Simulation summary

compound  symmetry  case  observed  method  remark  result
SnHgSe2  Cm, #8  -0.5% biaxial strain parallel to (001)  -  PBE+D3(BJ)  -  longest distance from Sn to its first shell of neighbours 2.730 Å; strain normal to the (001) plane 1.137 %
MgBi2Se4  -  2D sheet, at the lattice parameters of MgIn2Se4  -  r²SCAN  -  ionization energy 5.08 eV
TiVMoN3  P3m1, #156  -  -  PET-OMAD-S (machine-learned potential)  -  elastic constant C44 157.2 GPa
alpha-lithium nitride  -  +0.5% biaxial strain parallel to (0001)  unstrained Li3N (P6/mmm): volume = 11.36 Å³/atom (diffraction)  r²SCAN  -  volume 11.0 Å³/atom
Cd2ZnTe3  Cmc2_1, #36  +2% biaxial strain parallel to (010)  -  GGA-PBEsol  -  longest distance from Zn to its first shell of neighbours 2.689 Å; strain normal to the (010) plane -1.827 %
hexagonal hafnium diboride  -  -  bulk modulus = 222 GPa  r²SCAN  -  bulk modulus 262 GPa
Hf2TiMoSi2  P2_1/m, #11  -2.4% biaxial strain parallel to (010)  -  GGA-PBE  -  density of states within about 0.4 eV of the Fermi level 0.588 states/eV per atom; spin polarisation near the Fermi level -8.91 %; largest spin moment on one atom 0.324 μB; energy relative to the unstrained cell 15.89 meV/atom; mean in-plane stress, positive in tension -6.068 GPa
lithium hexafluorophosphate  R-3, #148  -  -  mBJ  -  mean electron effective mass 1.57 m_e
Ba2TiSnO6  Pmm2, #25  uniaxial strain ε = -0.8% along [001]  -  GGA-PBE  -  calculated band gap 1.74 eV
niobium phosphide  P6_3/mmc, #194  -  -  RPBE  -  density of states within about 0.2 eV of the Fermi level 0.718 states/eV per atom
tetragonal bismuth chloride oxide  -  uniaxial strain ∥ [001]: +2%, transverse dimensions constant  unstrained BiOCl (P4/nmm): refractive index = 2.15 (at 589 nm, 298 K); unstrained BiOCl (bismoclite, P4/nmm): size of the birefringence = 0.03 (at 589 nm)  PBE+D3(BJ)  -  lowest optical phonon at the zone centre (negative if imaginary) 68.07 cm⁻¹; mean electronic relative permittivity 6.026; long-wavelength refractive index (mean over directions) 2.455; birefringence (extraordinary less ordinary index) -0.314
Ba2BiTaO6  R-3, #148  -  Ba2BiTaO6 (R-3): band gap = 3.2 eV (film, 40 nm, optical absorption)  HSE  -  calculated smallest direct gap 3.688 eV
tetragonal Ruddlesden-Popper Sr3Hf2O7  -  -  -  r²SCAN  -  mean electron effective mass 0.51 m_e
Zn3SeTe2  P-3m1, #164  -  -  GGA-PBE  -  density 6.530 g/cm³; mean distance to the nearest neighbour 2.791 Å; lattice constant a 3.961 Å; lattice constant c 9.925 Å; mean distance from the Zn site to its 6 nearest neighbours 2.824 Å
Mg10TlGa  C2, #5  -  -  r²SCAN  -  mean distance from the Ga site to its 12 nearest neighbours 3.099 Å
WSSe  -  2D sheet, in-plane ε_xx = ε_yy = +3.2%  -  SevenNet-l3i5 (machine-learned potential)  -  energy relative to the unstrained cell 29.23 meV/atom; mean in-plane stress, positive in tension 4.488 N/m
zinc-blende aluminum phosphide  F-43m, #216  -  smallest direct gap = 3.62 eV  HSE06@PBE  -  calculated smallest direct gap 3.971 eV
Mg3Hf2O7  Cmc2_1, #36  -  -  SevenNet-0 (machine-learned potential)  -  volume 11.5 Å³/atom
W  Im-3m  -  volume = 15.85 Å³/atom (298 K, diffraction)  GGA-PBEsol  -  volume 15.5 Å³/atom
GeInSbSe4  -  2D sheet  -  HSE06@PBE  -  calculated band gap 0.59 eV
RuCo2PdSi8  P4/mmm, #123  -  -  SevenNet-l3i5 (machine-learned potential)  doubtful: it relaxed to a cell whose proportions differ from the given one's by over 8%  shear modulus (Hill average) 32.53 GPa; Young's modulus (Hill average) 91.38 GPa; elastic constant C11 205.8 GPa; elastic constant C12 115.3 GPa; elastic constant C13 148.9 GPa; elastic constant C33 211.2 GPa
BaSr2Ti3O9  P-3m1, #164  -  -  SevenNet-l3i5 (machine-learned potential)  -  volume 12.6 Å³/atom
Hf2Ta3C5  R-3m, #166  +1% biaxial strain parallel to (0001)  -  r²SCAN  -  calculated band gap 0.00 eV
Ti3PtSi4  Pm, #6  -  -  GGA-PBEsol  -  lattice constant a 4.925 Å; lattice constant b 3.716 Å; lattice constant c 6.331 Å; density 6.466 g/cm³; mean distance to the nearest neighbour 2.463 Å; β of the conventional cell 91.64 °
Cr3B4  Immm, #71  -  volume = 8.20 Å³/atom (diffraction)  MS2  -  volume 7.8 Å³/atom
InGaAlN3  P3m1, #156  -  -  GGA-PBEsol  -  transverse speed of sound in a polycrystal 3.780 km/s; elastic Debye temperature 542.9 K
Li5Cl4Br  R-3m, #166  -  -  PET-OMat-S (machine-learned potential)  -  formation energy -1.90 eV/atom
VMoCl6  P-31m  -1% biaxial strain in the (10-10) plane  -  rVV10  -  net magnetic moment 0.45 μB/atom
Ge4SSe2Te  Pm, #6  uniaxial strain ∥ [100]: +3.6%, transverse dimensions constant  -  PBE0@PBE  doubtful: the k-points may have missed a band edge, or a crossing of bands  calculated smallest direct gap 1.917 eV
hexagonal diamond Si  P63/mmc  -0.5% uniaxial strain along [1-100]  unstrained Si (phase not stated): smallest direct gap = 3.4 eV (4 K)  DFT-LDA  -  calculated smallest direct gap 1.083 eV
MnCoSb2As2  Pm, #6  under 4 GPa pressure  -  GGA-PBEsol  -  density of states within about 0.2 eV of the Fermi level 0.614 states/eV per atom; spin polarisation near the Fermi level -44.90 %; largest spin moment on one atom 0.951 μB
Bi2Te3  -  sheet  -  HSE  -  calculated smallest direct gap 1.828 eV